Crystal & Symmetry & Case & Functional & Remark & Result & observed \\
\hline
CsCaVF6 & Imma & - & PBE+U & - & formation enthalpy -3.6 eV per atom & - \\
hexagonal ordered W$_{0.5}$Mo$_{0.5}$Te$_{2}$ & P-6m2 & - & LDA & - & computed minimum direct band gap 1.006 eV & - \\
rock salt lithium chloride & Fm-3m & - & PBE & - & mass density 2.068 g/cm^3; ⟨d$_{NN}$⟩ 2.572 Å; lattice constant a 5.145 Å; Li-site bond length averaged over the 6 nearest neighbours 2.572 Å & density = 2.07 g/cm³ (cubic, 298 K), a = 5.14 Å (cubic, 298 K, asymmetric X-ray film method) \\
Ge4S5Se3 & - & sheet, on the lattice of Sn4S5Se3 & PBE & doubtful & electron affinity 5.7 eV & - \\
hexagonal AlVN$_{2}$H & P-6m2 & (0001)-plane biaxial strain: +2% & PET-OMat-S (machine-learned potential) & - & mean atomic volume 9 Å³/atom & - \\
monoclinic TaPtS$_{4}$ & P2/m & 0.5 GPa & PBE+D3(BJ) & - & mean atomic volume 19 Å³/atom & - \\
SiSn & P-3m1 & - & PET-MAD-S 1.6 (machine-learned potential) & - & frequency of the lowest Γ-point optical mode (negative values denote imaginary frequencies) 55.87 cm-1 & - \\
HgSiS3 & - & sheet & rev-vdW-DF2 & - & ⟨d$_{NN}$⟩ 2.451 Å; geometric thickness (center to center of the outermost atoms) 6.376 Å; lattice constant a 3.493 Å; Hg-site bond length averaged over the 3 nearest neighbours 2.541 Å & - \\
tetragonal KMgBi & P4/nmm & - & PET-OMat-S (machine-learned potential) & - & bulk modulus K 19 GPa & - \\
cubic Li$_{2}$AgIn & F-43m & - & PBEsol & - & mean density of states in a window of roughly ±0.2 eV centred on E$_{F}$ 0.318 states/eV per atom; mean Fermi velocity ⟨v$_{F}$⟩ 10.42 10⁵ m/s; direction-averaged Drude plasma frequency 7.441 eV; bulk resistivity × MFP, directional mean 9.595 10⁻¹⁶ Ω m² & - \\
monoclinic Hf$_{3}$NbO$_{8}$ & P2/m & - & MACE-MPA-0 (machine-learned potential) & without LO-TO splitting & highest-frequency Γ mode without LO–TO splitting 721 cm-1 & - \\
Ge2ZrTiO6 & P4/mmm & - & mBJ & - & conduction-band effective mass 0.34 m0 & - \\
titanium aluminum carbide 312 MAX phase & - & - & LAK & doubtful: it includes the strain energy of another functional's geometry & formation enthalpy -0.8 eV per atom & - \\
La3Ni2B2N3 & I4/mmm & +2.4% biaxial strain in the (001) plane, other dimensions held & MACE-MPA-0 (machine-learned potential) & - & energy relative to the unstrained structure 13.79 meV per atom; mean biaxial stress (tension positive) 6.080 GPa & - \\
L12 Ni3Fe & Pm-3m & - & LDA & - & mean density of states in a window of roughly ±0.2 eV centred on E$_{F}$ 0.803 states/eV per atom; mean Fermi velocity ⟨v$_{F}$⟩ 2.747 10⁵ m/s; spin polarisation in the vicinity of the Fermi level -59.36 %; maximum local spin moment 2.788 Bohr magnetons & ordered moment = 2.75 μB (for Fe, neutron diffraction) \\
rhombohedral LuAlO$_{3}$ (LuAP) & R-3 & - & WC & doubtful: it includes the strain energy of another functional's geometry & formation enthalpy -3.3 eV per atom & - \\
CaCdZn & Ima2 & +3% biaxial strain in the (001) plane & PBE & - & mean density of states in a window of roughly ±0.2 eV centred on E$_{F}$ 0.611 states/eV per atom; energy relative to the unstrained structure 9.025 meV per atom; mean biaxial stress (tension positive) 2.024 GPa & - \\
CdAl & Fd-3m & - & LDA & - & frequency of the lowest Γ-point optical mode (negative values denote imaginary frequencies) 103.8 cm-1 & - \\
Co2InSb & C2/m & -4.5% biaxial strain in the (100) plane & PET-OMAD-S (machine-learned potential) & - & mean atomic volume 15 Å³/atom & - \\
orthorhombic ordered Mg$_{0.5}$Zn$_{0.5}$Sn$_{2}$O$_{5}$ & Amm2 & - & PBEsol & - & formation enthalpy -1.8 eV per atom & - \\
cubic Sn$_{4}$Ge$_{3}$C & P-43m & uniaxial strain ∥ [111]: +2.4% & PBEsol & doubtful & mean density of states in a window of roughly ±0.2 eV centred on E$_{F}$ 0.129 states/eV per atom & - \\
rhombohedral Ta$_{4}$V$_{3}$C$_{7}$ & R-3m & - & PET-MAD-S 1.6 (machine-learned potential) & - & formation enthalpy -0.7 eV per atom & - \\
tetragonal CuGeSeTe & P4/mmm & - & PBEsol & - & Debye temperature from elastic wave velocities 275.6 K & - \\
LiMgIn2 & F-43m & at 6 GPa & optB88-vdW & - & mean density of states in a window of roughly ±0.2 eV centred on E$_{F}$ 0.463 states/eV per atom; mean Fermi velocity ⟨v$_{F}$⟩ 9.364 10⁵ m/s & - \\
hexagonal ordered InGa$_{0.5}$Al$_{0.5}$O$_{3}$ & P-6m2 & - & PBEsol & - & conduction-band effective mass 0.23 m0 & - \\
orthorhombic BiScO$_{3}$ (bismuth scandate) & Pnma & uniaxial strain ∥ [100]: +3% & SevenNet-l3i5 (machine-learned potential) & - & mean atomic volume 14 Å³/atom & unstrained BiScO3 (C2): volume = 13.73 Å³/atom (diffraction) \\
AlBN2 & Pmc21 & +1% uniaxial strain along [100] & PBEsol & - & frequency of the lowest Γ-point optical mode (negative values denote imaginary frequencies) 252.3 cm-1; mean electronic dielectric constant ε$_{∞}$ 4.838; long-wavelength index of refraction (isotropic average) 2.199 & - \\
trigonal WNbS$_{2}$Se$_{2}$ & P3m1 & - & GFN1-xTB (tight binding) & - & mean atomic volume 18 Å³/atom & - \\
rhombohedral ordered AlP$_{0.5}$As$_{0.5}$ & R3m & - & PET-OMat-S (machine-learned potential) & - & elastic stiffness constant C$_{44}$ 37.81 GPa; Hill-averaged Poisson ratio 0.257; empirically predicted hardness H$_{V}$ 6.449 GPa; polycrystalline longitudinal elastic wave velocity v$_{l}$ 6.605 km/s; polycrystalline transverse sound velocity 3.777 km/s; Debye temperature from elastic wave velocities 444.8 K & - \\
tetragonal ordered CdSe$_{0.5}$S$_{0.5}$ & P-4m2 & uniaxial strain ∥ [100]: -1% & Stillinger-Weber (force field) & without LO-TO splitting & highest-frequency Γ mode without LO–TO splitting 369 cm-1 & - \\
CoRu & Cmcm & - & r2SCAN & doubtful: it includes the strain energy of another functional's geometry & formation enthalpy 0.3 eV per atom & - \\
trigonal ordered Hf$_{1.5}$Zr$_{1.5}$Al$_{3}$C$_{5}$ & P-3m1 & - & r2SCAN & - & computed electronic band gap 0.0 eV & - \\